Simulation summary

When Zn2SSe [P-4m2, #115] is calculated with PBE, the G_VRH is 30.07 GPa, the Hill Young's modulus E_H is 77.88 GPa, the C11 is 111.4 GPa, the C12 is 28.14 GPa and the C13 is 50.78 GPa.
When Al2PAs [F-43m, #216] is calculated with PET-OMAD-S (machine-learned potential), the G_VRH is 38.53 GPa, the Hill Young's modulus E_H is 98.84 GPa, the largest normal-mode wavenumber at the simulation cell's Brillouin-zone center is 410.8 cm⁻¹ and the energy relative to the ordered P-4m2 structure is 1.526 meV per atom.
When LaScTa2O8 [P2, #3] is calculated with MACE-MPA-0 (machine-learned potential), the G_VRH is 42.47 GPa, the Hill Young's modulus E_H is 115.5 GPa, the Hill-averaged Poisson ratio is 0.359, the longitudinal sound velocity v_l (polycrystalline) is 5.224 km s⁻¹, the transverse acoustic velocity v_T in polycrystalline form is 2.449 km s⁻¹ and the Debye temperature Θ_D from the average sound velocity is 347.6 K.
We ran MACE-MPA-0 (machine-learned potential) on ZrCo2H4 [I41/a, #88] and found that its G_VRH is 65.34 GPa, its Hill Young's modulus E_H is 173.4 GPa, its C11 is 254.0 GPa, its C12 is 129.4 GPa, its C13 is 118.6 GPa and its C33 is 263.8 GPa.
When Cu is calculated with GFN1-xTB (tight binding), the G_VRH is 17.79 GPa, the Hill Young's modulus E_H is 49.33 GPa, the C11 is 86.64 GPa, the C12 is 65.00 GPa, the C44 is 24.83 GPa and the Hill-averaged Poisson ratio is 0.386. In experiments on Cu (Fm-3m), the shear modulus is 44.1 GPa (291 K), the Young's modulus is 120 GPa (293 K, soft), the C11 is 167 GPa (fcc, 300 K, electromagnetic acoustic resonance), the C12 is 122 GPa (cubic, 298 K), the C44 is 75 GPa (single crystal, 300 K) and the Poisson's ratio is 0.36 (>99.95% purity).
When Ru3Sb4 [C2/m, #12] is calculated with PET-OMAD-S (machine-learned potential), the G_VRH is 50.98 GPa and the Hill Young's modulus E_H is 135.4 GPa.
When Li2Zn2GaSb [Pm, #6] is calculated with SevenNet-l3i5 (machine-learned potential), the G_VRH is 12.33 GPa and the Hill Young's modulus E_H is 33.41 GPa.
We ran SevenNet-0 (machine-learned potential) on PbSiGe2 [R3m] (remark: doubtful: it relaxed to a cell whose proportions differ from the given one's by over 8%) and found that its G_VRH is 8.82 GPa, its Hill Young's modulus E_H is 24.70 GPa, its C11 is 49.93 GPa, its C12 is 31.28 GPa, its C13 is 37.58 GPa and its C33 is 62.51 GPa.
We ran MACE-MPA-0 (machine-learned potential) on RhCoCuAl [F-43m, #216] and found that its G_VRH is 66.91 GPa, its Hill Young's modulus E_H is 178.1 GPa, its C11 is 219.2 GPa, its C12 is 154.1 GPa, its C44 is 108.0 GPa and its Hill-averaged Poisson ratio is 0.331.
When Si3Ge7 [R3m, #160] is calculated with PET-OMAD-S (machine-learned potential), the G_VRH is 43.17 GPa, the Hill Young's modulus E_H is 107.6 GPa, the C11 is 135.6 GPa, the C12 is 42.54 GPa, the C13 is 34.71 GPa and the C33 is 142.8 GPa.
When Ni7Al2Si2 [P-6m2, #187] is calculated with MACE-MPA-0 (machine-learned potential), the G_VRH is 62.63 GPa, the Hill Young's modulus E_H is 166.8 GPa, the C11 is 277.8 GPa, the C12 is 179.5 GPa, the C13 is 75.94 GPa and the C33 is 279.9 GPa.
We ran PET-OMat-S (machine-learned potential) on Cd2SnS3 [P-3m1, #164] and found that its G_VRH is 26.34 GPa, its Hill Young's modulus E_H is 69.32 GPa, its C11 is 97.73 GPa, its C12 is 44.41 GPa, its C13 is 46.64 GPa and its C33 is 93.49 GPa.
We ran PBEsol on HgZnSeTe [R3m, #160] (remark: doubtful) and found that its G_VRH is 15.14 GPa, its Hill Young's modulus E_H is 41.14 GPa, its C11 is 66.83 GPa, its C12 is 38.26 GPa, its C13 is 34.87 GPa and its C33 is 88.17 GPa.
When TiSiC2 [P3m1, #156] is calculated with r2SCAN, the G_VRH is 85.69 GPa, the Hill Young's modulus E_H is 223.8 GPa, the C11 is 353.3 GPa, the C12 is 115.6 GPa and the C13 is 109.5 GPa.
When 2H delafossite CuGaO2 is calculated with PET-OMAD-S (machine-learned potential), the G_VRH is 55.49 GPa, the Hill Young's modulus E_H is 149.4 GPa, the C11 is 234.6 GPa, the C12 is 87.87 GPa, the C13 is 102.4 GPa and the C33 is 487.0 GPa.
When Al2Ta3C5 [C2/m, #12] is calculated with PET-MAD-S 1.6 (machine-learned potential), the G_VRH is 196.1 GPa, the Hill Young's modulus E_H is 475.8 GPa, the Hill-averaged Poisson ratio is 0.213, the longitudinal sound velocity v_l (polycrystalline) is 7.208 km s⁻¹, the transverse acoustic velocity v_T in polycrystalline form is 4.351 km s⁻¹ and the Debye temperature Θ_D from the average sound velocity is 653.4 K.